Calculated properties

formula	space group	system	functional	remark	result	experiment
C3 Ga2 Hf8 N3	P3̄m1	neutral gallium-on-carbon antisite (Ga_C) (site 1 of 2), periodic cell with 48 atoms	r²SCAN	-	mean outward shift of the defect site's first shell of neighbours 0.197 Å; largest shift of a host atom 0.198 Å	-
Ag3 Cl4 Li1	I4̄2m	-	HSE	-	volume 26 Å³/atom	-
Ag2 Cu4 Pt1(112̄0)	R3m	5.4-Å-thick slab	N12	-	density of states within about 0.2 eV of the Fermi level 0.371 states/eV per atom	-
scandium vanadate (ScVO₄)	C2/c	indium atom occupying a vanadium lattice site (In_V), 1 in every 4 substituted	r²SCAN	doubtful	computed widest gap near the Fermi level 1.462 eV	undoped ScVO4 (I41/amd): optical gap = 3.49 eV (77 K, lowest band of the luminescence excitation spectrum)
Pt5 Sn1(100)	Cmmm	10.0-Å-thick slab	HSE	-	density of states within about 0.2 eV of the Fermi level 0.521 states/eV per atom	-
ordered In₀.₅Al₀.₅Sb(010)	Cm	8.4-Å-thick slab	r²SCAN+D3(BJ)	doubtful: it includes the strain energy of another functional's geometry	surface energy 0.5 J/m2	-
Ni1 Pd3 Zn2(010)	Cmmm	12.7-Å-thick slab	GGA-PBEsol	-	surface energy 1.7 J/m2	-
Ta5Nb3N8	Amm2	-	DFT-LDA	-	density of states within about 0.4 eV of the Fermi level 0.192 states/eV per atom	-
Ti2Pt2GeSi	R3m	-	GGA-PBEsol	-	elastic constant C13 113.1 GPa; elastic constant C33 294.0 GPa; elastic constant C44 60.85 GPa; Poisson's ratio (Hill average) 0.325	-
Al1 Mo1 Ni2(110)	P4/mmm	5.7-Å-thick slab	r²SCAN+rVV10	doubtful: it includes the strain energy of another functional's geometry	surface energy 2.6 J/m2	-
Ag1 Ca5	C2/m	neutral native silver interstitial (Agᵢ), Ag-rich environment, 36 atoms per supercell	r²SCAN+SOC	doubtful: it includes the strain energy of another functional's geometry	defect formation energy -0.3 eV	-
Cr1 N4 Ti2 Zr1(112̄0)	R3m	4.6-Å-thick slab	BLYP	-	net moment 0.1 μB/atom	-
Cu1 P2 Pd7	Fmmm	-	rev-vdW-DF2	-	density of states within about 0.4 eV of the Fermi level 0.484 states/eV per atom	-
Au1 Ba1 Mg1(101̄0)	P6̄2m	7.0-Å-thick slab	GGA-PBEsol	-	density of states within about 0.2 eV of the Fermi level 0.688 states/eV per atom	-
As1 La4 Te3	I4/mmm	-	PET-MAD-S 1.6 (machine-learned potential)	-	elastic constant C44 12.37 GPa; Poisson's ratio (Hill average) 0.309	-
Zn2HgSe3	P1	-	HSE06+D3(BJ)	doubtful: it includes the strain energy of another functional's geometry	energy of mixing from HgSe and ZnSe in the P3221 structure 33.37 meV/atom	-